First-principles data

compound  space group  case  method  remark  result  measured
PbCd2ZnSe4  Pm  +1.2% biaxial strain in the (001) plane  GLLB-SC  -  theoretical smallest direct gap 1.832 eV  -
Li4NI  R-3m  -  PET-MAD-S 1.6 (machine-learned potential)  -  bulk modulus 37 GPa  -
NiCoZr2  P21/m  biaxially strained by +1% in the (001) plane, cell otherwise fixed  EAM (force field)  doubtful: it relaxed to a cell whose proportions differ from the given one's by over 8%; without LO-TO splitting  highest zone-center phonon frequency 265 cm-1  -
ThCa2Te2S2  Cmmm  -  SevenNet-0 (machine-learned potential)  -  shear modulus (Hill average) 15.95 GPa; Young's modulus (Hill average) 41.18 GPa; highest zone-centre vibration of the computed cell 231.5 cm⁻¹; energy of mixing from Ca2ThTe4 and Ca2ThS4 in the Cmmm structure 37.68 meV/atom; Poisson's ratio (Hill average) 0.291; longitudinal speed of sound in a polycrystal 3.362 km/s  -
MnCu4Se4  I-42m  under 8 GPa  PET-OMat-S (machine-learned potential)  without LO-TO splitting  highest zone-center phonon frequency 271 cm-1  -
GaRb4Br5  I4  -  PET-OMat-S (machine-learned potential)  -  formation energy -1.62 eV/atom  -
Sn2BeMgP4  I-4  -  DFT (LDA)  -  theoretical smallest direct gap 1.046 eV  -
AlCoNbLi  F-43m  -  optPBE-vdW  -  volume 13.3 Å³/atom  -
Mg3LiRbO4  Cm  same cell size and shape as RbLiCd3O4  DFT-HSE06  -  theoretical smallest direct gap 4.138 eV  -
InScN2  P3m1  uniaxial strain ∥ [1-100]: -4.5%, transverse dimensions constant  DFT-HSE06  -  theoretical band gap 2.49 eV  -
VB2  R-3m  under uniaxial strain of -0.8% in the [0001] direction  DFT-PBEsol  -  volume 8.1 Å³/atom  unstrained VB2 (P6/mmm): volume = 7.93 Å³/atom (295 K, diffraction)
AlCa3O  Pm-3m  under uniaxial strain of -1% in the [110] direction  DFT-r2SCAN  doubtful: the k-mesh, or the interpolation on it, may be too coarse  density 2.428 g/cm³; shortest distance from O to its first shell of neighbours 2.399 Å; longest distance from O to its first shell of neighbours 2.423 Å; mean transverse strain 0.212 %  -
AlN  -  -  DFT-r2SCAN  -  lattice constant a 3.105 Å; lattice constant c 4.975 Å; density 3.277 g/cm³; mean distance to the nearest neighbour 1.887 Å; shortest distance from Al to its first shell of neighbours 1.887 Å; longest distance from Al to its first shell of neighbours 1.899 Å  a = 3.11, c = 4.982 Å (fully relaxed), density = 3.28 g/cm³ (substrate ceramic)
Ac2NTeI  C2/m  -  r2SCAN+D3(BJ)  -  volume 34.2 Å³/atom  -
Ga2InN3  P3m1  -1.2% equibiaxial strain in (0001)  DFT-r2SCAN  -  lattice constant a 3.259 Å; lattice constant c 8.198 Å; density 6.525 g/cm³; mean distance to the nearest neighbour 1.965 Å; shortest distance from Ga to its first shell of neighbours 1.917 Å; longest distance from Ga to its first shell of neighbours 1.986 Å  -
V2Se2BrCl  Pm  -  rVV10  doubtful: the cell and its end members may not have kept one structure  energy of mixing from VSeBr and VSeCl in the P21/m structure -13.07 meV/atom  -